Simulation summary

DFT-HSE06 gives iron gold bromide (FeAuBr4) (space group P-42c) a calculated band gap of 1.90 eV.

r²SCAN+rVV10 gives cerium zirconium selenide (CeZrSe4) (space group C2/m) a calculated band gap of 0.73 eV.

DFT-HSE06 gives Hg2CdO2(SO4) (space group P-1) a calculated band gap of 3.10 eV.

DFT-r2SCAN gives CaPdAg2 intermetallic (space group Cmcm) a calculated band gap of 0.00 eV.

DFT-HSE06 predicts that C26H48N2O4 (space group P-1) has a calculated band gap of 4.77 eV.

DFT-HSE06 predicts that C13H7F4N (space group Pc) has a calculated band gap of 3.09 eV.

DFT-HSE06 gives silver vanadium tungsten oxide (AgVWO6) (space group P-31c) a calculated band gap of 1.51 eV.

DFT-HSE06 gives NdBr2Cl (space group Cmcm) (remark: 4f levels left out) a calculated band gap of 4.13 eV.

r²SCAN+rVV10 predicts that Sn5Sb4As (space group I4/mmm) has a calculated band gap of 0.00 eV.

DFT-HSE06 gives Pb2TeO6 (space group P-31c) a calculated band gap of 2.20 eV.

DFT-HSE06 gives CsRbSiS3 (space group C2/m) a calculated band gap of 3.99 eV.

DFT-r2SCAN gives Zr3Co2Au (space group P4/mmm) a calculated band gap of 0.00 eV.

DFT-r2SCAN gives CuAsSe2 (space group Pna2_1) a calculated band gap of 0.24 eV.

DFT-HSE06 gives Na2FeO4 (space group Cmcm) a calculated band gap of 3.16 eV.

DFT-HSE06 gives cubic perovskite BaVO3 a calculated band gap of 0.14 eV.

DFT-HSE06 gives Sr4SBr6 (space group P4_2/nmc) a calculated band gap of 4.94 eV.

r²SCAN+rVV10 gives platinum gold fluoride (PtAu2F6) (space group P2_1/c) a calculated band gap of 0.68 eV.

DFT-r2SCAN gives Zr4RuRh intermetallic (space group P4/mmm) a calculated band gap of 0.00 eV.

r²SCAN+U gives potassium thallium plutonium oxide (K2Tl3PuO6) (space group C2/m) a calculated band gap of 1.47 eV.

DFT-HSE06 gives copper cadmium gallium sulfide (CuCd2GaS4) (space group Cm) a calculated band gap of 1.14 eV.

DFT-HSE06 gives strontium zinc rhodium oxide (Sr2ZnRhO6) (space group I4/m) a calculated band gap of 1.27 eV.

DFT-HSE06 predicts that strontium protactinium uranium sulfide (SrPaUS6) (space group P-31c) has a calculated band gap of 2.43 eV.

DFT-HSE06 gives mercury sulfide (HgS) (space group Fddd) a calculated band gap of 1.25 eV. As measured, HgS (P3221) has a band gap of 2.0 eV.

DFT-r2SCAN predicts that scandium hafnium selenide (ScHfSe3) (space group C2/m) has a calculated band gap of 0.00 eV.

DFT-HSE06 gives C16H20N4O4 (space group P-1) a calculated band gap of 4.38 eV.

r²SCAN+rVV10 predicts that C3H6N2O2S (space group P2_1/c) has a calculated band gap of 4.27 eV.

DFT-HSE06 gives cadmium zinc oxide (Cd4ZnO5) (space group R3m) a calculated band gap of 1.08 eV. In experiments on Cd0.8Zn0.2O (alloy, Fm-3m), the optical gap is 2.52 eV (film, Optical gap).

DFT-HSE06 predicts that zinc indium chromium selenide (ZnInCrSe4) (space group Imma) has a calculated band gap of 1.63 eV.

DFT-HSE06 gives ZnPtF6 (space group P-31c) a calculated band gap of 4.34 eV.

r²SCAN+U predicts that bismuth cobalt titanium oxide (Bi2CoTiO6) (space group P2_1/c) has a calculated band gap of 2.48 eV.

DFT-HSE06 gives Ni2SbAs (space group Pbcm) a calculated band gap of 0.00 eV.

DFT-r2SCAN gives CuGa2 intermetallic (space group I4/mcm) a calculated band gap of 0.00 eV.